CaPdP (calcium palladium phosphide) (P6_3/mmc), -1% biaxial strain in the (10-10) plane by PET-OMat-S (machine-learned potential) => energy relative to the unstrained cell 1.050 meV/atom, mean in-plane stress, positive in tension -0.869 GPa
MnH12TeO9 (R3), at 3 GPa by DSH => magnetic moment 0.2 μB per atom
Ba2IrPtS6 (barium iridium platinum sulfide) (Fm-3m) by BLYP => volume 24 Å³ per atom
Ag-Cu-Al compound AgCu2Al4 (R-3m) by r2SCAN meta-GGA => volume 15 Å³ per atom
Mg4SSe2Te (Fmm2) by BLYP => median energy of the optical transitions 5.689 eV
CaCdCu4O6 (calcium cadmium copper oxide) (Pmm2), +1% biaxial strain in the (001) plane by MS-PBEl => density of states within about 0.4 eV of the Fermi level 0.286 states/eV per atom
TaRhAu (I4mm) by r2SCAN meta-GGA => formation energy -0.4 eV per atom
Se2S (P2_1), -3.6% biaxial strain in the (001) plane, other dimensions held by GLLB-SC (remark: doubtful) => electron effective mass 0.57 electron masses
SnZn2SeTe2 (P3m1) by PET-OMat-S (machine-learned potential) => formation energy -0.4 eV per atom
tetragonal yttrium orthoniobate by HSE06 hybrid DFT => theoretical band gap 5.6 eV; vs experimental value: YNbO4 (C2/c): band gap 4.4 eV (transmittance)
Co4V2Si3Ge (Amm2) by DFT-LDA => density of states within about 0.2 eV of the Fermi level 0.898 states/eV per atom, largest spin moment on one atom 0.001 μB, spin polarisation near the Fermi level 17.95 %
CaPdO3 (calcium palladium oxide) (P6_3/mmc), at 8 GPa by r2SCAN meta-GGA => electron effective mass 0.84 electron masses
MnFe5Tl4 (P4/mmm), on the lattice of MnFe5Al4 by DFT (PBEsol) => magnetic moment 0.6 μB per atom
Cr-Au compound CrAu2 (Pnma) by MACE-MPA-0 (machine-learned potential) (remark: not the ground state) => bulk modulus 129 GPa
ordered Zr0.5Ti0.5S3 (P-1) by r²SCAN+D3(BJ) (remark: doubtful) => hole mass (harmonic mean over directions) 0.752 m_e
Ag-Cu compound AgCu (P4/mmm), -1% uniaxial strain along [100] by AM05 => density of states within about 0.2 eV of the Fermi level 0.289 states/eV per atom